Computed values

When trigonal ordered In$_{0.375}$Al$_{0.625}$N (#156) (+1.5% [1$\bar{1}$00]/[0001] shear strain) is calculated with GLLB-SC, the theoretical bandgap is 1.19 eV. When hexagonal Cr$_2$W$_3$N$_5$ (#187) is calculated with DFT-LDA, the theoretical bandgap is 0.00 eV. We ran DFT (PBEsol) on cubic CdAgZn$_2$ (#225) (at the lattice parameters of MgAgZn$_2$) and found that its theoretical bandgap is 0.00 eV. We ran DFT (PBEsol) on monoclinic Pb$_6$SSe$_2$Te$_3$ (#12) (under biaxial strain of +1.2% in the (001) plane) and found that its theoretical bandgap is 0.38 eV. We ran HSE06 hybrid DFT on Cu6Hg3As4S12 (R3) and found that its theoretical bandgap is 1.18 eV. We ran r2SCAN meta-GGA on HfZr2TiO8 (I-4) (+2% uniaxial strain along [110]) and found that its theoretical bandgap is 3.77 eV. When L12 PtNi$_3$ (at 8 GPa) is calculated with DFT-LDA, the theoretical bandgap is 0.00 eV. When Nb5N6 (P63/mcm) (-1.6% biaxial strain in the (10-10) plane) is calculated with DFT (PBE), the theoretical bandgap is 0.00 eV. In the lab, unstrained SiSe2 (phase not stated) shows a band gap of 2.4 eV. We ran HSE06@PBE on orthorhombic SiSe$_2$ (#72) (under biaxial strain of +1.5% in the (100) plane) and found that its theoretical bandgap is 2.41 eV. When Ga3AlP2As2 (Pmm2) (+2% uniaxial strain along [001]) is calculated with GW (G₀W₀@PBE), the theoretical bandgap is 1.74 eV. We ran HSE06 hybrid DFT on monoclinic ZnSnO$_2$ (#6) (at 4 GPa) (remark: doubtful: the step to a band edge, which was taken from another method's bands, may not hold here) and found that its theoretical bandgap is 0.19 eV. When a 2D form of Ga$_4$TeSe$_2$S is calculated with HSE06 hybrid DFT, the theoretical bandgap is 2.50 eV. We ran HSE06@PBE on trigonal K$_4$SbTaO$_6$ (#143) (under uniaxial strain of -3% in the [0001] direction) and found that its theoretical bandgap is 4.36 eV. We ran r2SCAN meta-GGA on Mn6IrPt (P-6m2) (+1.5% biaxial strain in the (0001) plane) and found that its theoretical bandgap is 0.00 eV. When hexagonal CsMnI$_3$ (#194) is calculated with DFT (PBEsol), the theoretical bandgap is 1.76 eV. When LaScO3 (Pnma) is measured, the band gap is 6.0 eV (onset of optical conductivity). We ran r2SCAN+rVV10 on tetragonal LaScO$_3$ (#140) and found that its theoretical bandgap is 3.72 eV. Experimentally, unstrained LiInSe2 (orthorhombic, Pna21) has a band gap of 2.86 eV (direct). We ran DFT (PBEsol) on orthorhombic LiInSe$_2$ (#33) (-3% biaxial (010) strain at constant perpendicular cell length) and found that its theoretical bandgap is 1.74 eV. When rhombohedral Ag$_3$CuCl$_2$Br$_2$ (#166) (at 4 GPa) is calculated with DFT-LDA (remark: doubtful: it relaxed to a cell whose proportions differ from the given one's by over 8%), the theoretical bandgap is 0.44 eV. We ran DFT-LDA on tetragonal ordered ZnS$_{0.5}$Se$_{0.5}$ (#115) and found that its theoretical bandgap is 1.42 eV. In the lab, Hf0.5Ti0.5O2 (orthorhombic, Pbcn) shows an optical gap of 3.42 eV (film, annealed, indirect allowed transition, XPS Hf:Ti 0.38:0.62, optical absorption). When monoclinic ordered Hf$_{0.5}$Ti$_{0.5}$O$_2$ (#4) is calculated with DFT (PBEsol), the theoretical bandgap is 2.66 eV. When orthorhombic ZrAlB$_4$ (#47) is calculated with r2SCAN+rVV10, the theoretical bandgap is 0.00 eV. When orthorhombic VTa$_2$NbC$_4$ (#25) (under uniaxial strain of -2.25% in the [100] direction) is calculated with r2SCAN+rVV10, the theoretical bandgap is 0.00 eV. Measurements on unstrained AlN (zincblende, F-43m) find a band gap of 5.4 eV (0 K). When zinc-blende AlN (+2% biaxial (111) strain at constant perpendicular cell length) is calculated with GW (G₀W₀@PBE), the theoretical bandgap is 4.56 eV. When rhombohedral AgBiF$_4$ (#166) is calculated with HSE06@PBE, the theoretical bandgap is 4.22 eV. When cubic NaMnH$_3$ (#221) (under biaxial strain of +1.5% in the (111) plane) is calculated with HSE06 hybrid DFT (remark: not the ground state), the theoretical bandgap is 2.58 eV. Measurements on unstrained Si3N4 (P31c) find an optical gap of 5.6 eV (powder, diffuse reflectance edge). We ran GFN1-xTB (tight binding) on alpha-Si3N4 (P31c) (+2.4% biaxial strain in the (10-10) plane, other dimensions held) and found that its theoretical bandgap is 4.59 eV. We ran DFT (PBE) on tetragonal Ba$_3$ZrSn$_2$O$_9$ (#123) (+2.4% biaxial (001) strain at constant perpendicular cell length) and found that its theoretical bandgap is 0.81 eV. When monoclinic Ti$_2$TaNb$_3$N$_6$ (#8) (+2.4% biaxial (100) strain at constant perpendicular cell length) is calculated with DFT (PBE), the theoretical bandgap is 0.00 eV. When trigonal WVSeTe$_3$ (#156) (at the lattice parameters of WMoSeTe$_3$) is calculated with vdW-DF-cx, the theoretical bandgap is 0.00 eV. We ran DFT-LDA on rhombohedral YNiO$_3$ (#167) and found that its theoretical bandgap is 0.00 eV. We ran rVV10 on monoclinic Cu$_3$PS$_4$ (#6) (under biaxial strain of +0.8% in the (001) plane) and found that its theoretical bandgap is 0.00 eV. When orthorhombic ordered Sn$_{0.25}$Si$_{0.75}$C (#38) (under uniaxial strain of +1.6% in the [100] direction) is calculated with GFN1-xTB (tight binding), the theoretical bandgap is 1.69 eV.